First-principles data

dimanganese arsenide (Mn2As) (space group P4/nmm) was studied in PBEsol, where its unit-cell parameter a equals 3.555 Å, its cell length c equals 6.250 Å, its crystallographic density Dx equals 7.769 g/cm^3, its average nearest-neighbor distance ⟨dNN⟩ equals 2.407 Å and its shortest interatomic contact equals 2.399 Å. As measured, it has a = 3.769, c = 6.278 Å.
Within r2SCAN+rVV10, nickel at the iron position in Fe2TeSO8F2 (space group C2) (substituted fraction x = 1/4) is found to have a total magnetization of the cell of 4 μ_B and a maximum spin magnetic moment on a single atom of 3.909 μ_B.
Within r²SCAN, the (100) face of LaCu2Si2 (space group I4/mmm) (6.2 Å slab) is found to have an E_surf of 1.56 J/m2.
Within HSE06@PBE, a freestanding sheet of ordered GeSe0.5S0.5 is found to have an E_vac − E_CBM of 3.12 eV.
The (11-20) face of HfOTe (space group P3m1) (7.1 Å slab) was studied in PBEsol, where its average nearest-neighbor distance ⟨dNN⟩ equals 2.212 Å, its separation of the film's two opposite outermost atomic planes equals 7.460 Å and its shortest interatomic contact equals 1.906 Å.
A neutral tellurium vacancy in lead monotelluride (PbTe) (space group I4/mmm) (32-atom supercell at +1% equibiaxial strain parallel to (001), Pb-rich growth conditions) was studied in PBEsol (remark: doubtful), where its defect formation enthalpy ΔHf equals 1.41 eV.
A freestanding sheet of Sn2ScBiSb2Te8 was studied in PBE (remark: doubtful), where its E_vac − E_CBM equals 4.38 eV.
InGaAsBi (space group R3m) was studied in PBE, where its formation energy from the elements equals -0.13 eV atom⁻¹.
A neutral tin vacancy (next to 3 Si and 1 Sn) in ordered Sn0.375Si0.625 (space group Cmm2) (32-atom host supercell, Si-rich regime) was studied in LAK (remark: doubtful: it includes the strain energy of another functional's geometry), where its defect formation enthalpy ΔHf equals 2.39 eV.
Within r²SCAN, germanium at the phosphorus position (site 1 of 4) in PtSn3P2 (space group P1) (doped with 25% germanium) is found to have a unit-cell parameter a of 5.422 Å, a lattice parameter b of 6.124 Å, a cell length c of 8.940 Å, an average nearest-neighbor distance at the 4-coordinate dopant site of 2.594 Å and a change in average atomic volume of 1.539 %.
Neutral boron at an interstitial site in Zr3CN2 (space group P-3m1) (24-atom cell, μi = μi(pure element)) was studied in PBEsol, where its defect formation enthalpy ΔHf equals 3.34 eV.
Within PET-OMAD-S (machine-learned potential), ordered Cd0.5Zn0.5Te (space group I-42d) is found to have a formation energy from the elements of -0.39 eV atom⁻¹.
Within PBE+D3(BJ), ordered W0.5Mo0.5SeS (space group P3m1) is found to have a volume per atom of 18.5 Å3/atom.
Within r2SCAN+D3(BJ), In5GaSe6 (space group Cm) is found to have a mh* (harmonic average over directions) of 0.230 m_e.
Within PBEsol, the (010) face of Fe2Co (space group Fmmm) (6.0 Å slab) is found to have a magnetic moment of 2.31 μ_B/atom.
Within RPBE, a neutral O interstitial in Ge2Si (space group P3m1) (36-atom cell, Si-rich) (remark: doubtful: it includes the strain energy of another functional's geometry) is found to have a defect formation enthalpy ΔHf of -1.83 eV.